wolframite-type MgWO4 in P2/c, gap: HSE06, wavelength: 589, thickness: 500; an independent-particle absorption spectrum (r2SCAN+U, shifted to HSE06's gap); theoretical height of the onset of absorption above the band gap: 0.07 eV; refractive index at 589 nm: 2.14; birefringence at 589 nm: 0.111; vs expt.: refractive index = 1.988 (at 633 nm, least principal value, prism coupler)
scheelite-type BaMoO₄ in I4₁/a, no. 88, gap: HSE06, wavelength: 589, thickness: 500; an independent-particle absorption spectrum (r2SCAN+U, shifted to HSE06's gap); theoretical height of the onset of absorption above the band gap: 0.10 eV; refractive index at 589 nm: 1.98; birefringence at 589 nm: 0.032
V2O3 in C2/c, gap: own, wavelength: 589, thickness: 500; r2SCAN+U; theoretical height of the onset of absorption above the band gap: 0.10 eV; theoretical Kane energy of the transition across the least direct gap: 0.14 eV; refractive index at 589 nm: 2.45; birefringence at 589 nm: 0.509
cubic Mg₃NiO₄ in Pm3̄m, no. 221, gap: HSE06, wavelength: 589, thickness: 500; an independent-particle absorption spectrum (r2SCAN+U, shifted to HSE06's gap); theoretical height of the onset of absorption above the band gap: 0.40 eV; refractive index at 589 nm: 1.85; birefringence at 589 nm: 0.000